ZrSiO₄ (space group Cmmm, #65); PBEsol (remark: without LO-TO splitting); highest optical phonon frequency at Γ: 834 cm^-1; vs experiment: ZrSiO4 (zircon, tetragonal, I41/amd): highest zone-centre phonon 1008 cm⁻¹ (Raman spectroscopy)
InTe (space group P6₃/mmc, #194); r2SCAN+rVV10+SOC; electron band mass: 0.28 m0; vs experiment: InTe (tetragonal, I4/mcm): electron mass 0.09 m_e
ordered Sn₁.₅Si₁.₅N₄ (space group P6̄, #174); PET-MAD-S 1.6+D3(BJ) (machine-learned potential); incompressibility: 133 GPa
Co2NiSn2S2 (space group C2/m), +2% uniaxial strain along [001], other dimensions held; PBE; computed energy gap: 0.00 eV
Te-I, +2% strain along [112̄0], no Poisson relaxation; PBE+D3(BJ) (remark: without LO-TO splitting); highest optical phonon frequency at Γ: 128 cm^-1; vs experiment: unstrained Te (P3221): highest zone-centre phonon 141 cm⁻¹ (Raman at room temperature)
CuPt-ordered InP₀.₅As₀.₅; PBEsol; crystallographic density D_x: 5.198 g cm⁻³; average nearest-neighbor distance: 2.570 angstrom; length of lattice vector a: 4.231 angstrom; lattice parameter c: 20.74 angstrom; average In-site bond length (4 nearest neighbors): 2.592 angstrom
Zr₂PbSiO₈ (space group I4̄, #82); PBE+U (remark: doubtful); electron band mass: 0.86 m0
Co₂Pt₃Si₁₀ (space group I4/mmm, #139), (001) plane strained biaxially by -1.2%; r2SCAN; strain along the (001) plane normal: 1.550 %
A15 V3Si (space group Pm-3n), +1% biaxial strain in the (111) plane; PET-MAD-S 1.6 (machine-learned potential); energy difference ΔE with respect to the unstrained lattice: 2.355 meV/atom; direction-averaged in-plane stress σ_ip (positive for tension): 2.964 GPa
GeInSbTe₄, freestanding sheet; PBE (remark: doubtful); E_vac − E_VBM: 5.15 eV
HfPtS4 (space group P2/m); PET-OMat-S+D3(BJ) (machine-learned potential); ΔH_f: -1.01 eV per atom
Ru₂Cu (space group Fm3̄m, #225); PBEsol; ΔH_f: 1.09 eV per atom
Y₅Si₃C (space group P6₃/mcm, #193), +3.6% uniaxial deformation along [11̄00]; MACE-MPA-0 (machine-learned potential); energy difference ΔE with respect to the unstrained lattice: 8.935 meV/atom; σ_uniaxial (tensile > 0): 3.571 GPa
LaSnAlTiO₆ (space group F4̄3m, #216), -3.6% uniaxial deformation along [001]; PET-OMAD-S (machine-learned potential); energy difference ΔE with respect to the unstrained lattice: 12.38 meV/atom; σ_uniaxial (tensile > 0): -9.700 GPa
Zr4HgGeC2 (space group P-6m2); r2SCAN+rVV10; D(E) averaged from about 0.2 eV below to about 0.2 eV above E_F: 0.400 states/eV per atom
Li₄Fe₃NiO₈ (space group R3̄m, #166); PBEsol (remark: doubtful); magnetization M: 0.32 Bohr magnetons per atom
CrVN₂ (space group I4mm, #107); AM05; D(E) averaged from about 0.2 eV below to about 0.2 eV above E_F: 0.476 states/eV per atom; mean magnitude of the group velocity on the Fermi surface: 3.823 10⁵ m/s
NaV₃Ni₂O₈ (space group Cm, #8); PBE+U; atomic volume: 11.3 A^3/atom
Fe₃C (space group Pnma, #62), (001) plane strained biaxially by -0.8%; PBEsol; length of lattice vector a: 4.911 angstrom; b-axis lattice constant: 6.614 angstrom; lattice parameter c: 4.418 angstrom; crystallographic density D_x: 8.310 g cm⁻³; average nearest-neighbor distance: 1.949 angstrom; minimum first-shell distance around Fe: 1.939 angstrom; vs experiment: Fe3C (oP16, Pnma): a = 5.09 Å (on the paper's own axes); unstrained Fe3C (Pnma): density 7694 kg/m³ (298 K)
Al₂Se₃ (space group R3, #146); PBEsol; atomic volume: 24.3 A^3/atom; vs experiment: Al2Se3 (Cc): volume 24.63 Å³/atom (diffraction)
CrGe2Se3 (space group Immm); HSE06; computed energy gap: 0.00 eV
Cu6SnGe (space group Pmm2); PBE; length of lattice vector a: 4.284 angstrom; b-axis lattice constant: 5.538 angstrom; lattice parameter c: 4.670 angstrom; crystallographic density D_x: 8.584 g cm⁻³; average nearest-neighbor distance: 2.630 angstrom
CrAl2B6 (space group R-3m); MACE-MPA-0 (machine-learned potential); atomic volume: 8.1 A^3/atom
MgZn₂O₃ (space group P3̄m1, #164); HSE06@PBE; computed E_g^dir: 3.744 eV; vs experiment: MgZn2O3 (alloy, P63mc): band gap 3.99 eV (film, optical transmission)
fcc Co; PBE (remark: doubtful); D(E) averaged from about 0.4 eV below to about 0.4 eV above E_F: 2.245 states/eV per atom
ZrV3O8 (space group C2/m), -2% uniaxial strain along [010]; PBEsol; computed energy gap: 0.00 eV
ZrNbN₂ (space group R3̄m, #166); PBE; length of lattice vector a: 3.191 angstrom; lattice parameter c: 15.54 angstrom; crystallographic density D_x: 7.712 g cm⁻³; average nearest-neighbor distance: 2.246 angstrom
MgCuPCl (space group Pmm2), +1.5% uniaxial strain along [100]; PBEsol; D(E) averaged from about 0.2 eV below to about 0.2 eV above E_F: 0.272 states/eV per atom; mean magnitude of the group velocity on the Fermi surface: 4.620 10⁵ m/s
Na2AgBi3S6 (space group C2/m); PET-MAD-S 1.6 (machine-learned potential) (remark: without LO-TO splitting); highest optical phonon frequency at Γ: 256 cm^-1
VSnS₂Se₂ (space group P3m1, #156); r2SCAN+D3(BJ); atomic volume: 22.0 A^3/atom
Zn4InGaO7 (space group P63/mmc), +1.2% biaxial strain in the (0001) plane; PBE; length of lattice vector a: 3.370 angstrom; lattice parameter c: 33.03 angstrom; crystallographic density D_x: 5.705 g cm⁻³; average nearest-neighbor distance: 2.003 angstrom; minimum first-shell distance around Zn: 1.987 angstrom; longest Zn bond length in the first coordination shell: 2.038 angstrom; vs experiment: unstrained Zn4InGaO7 (P63/mmc): a = 3.285, c = 32.906 Å (single crystal, single-crystal XRD)
KLaTi2O6 (space group P4/mmm); LDA; computed energy gap: 1.82 eV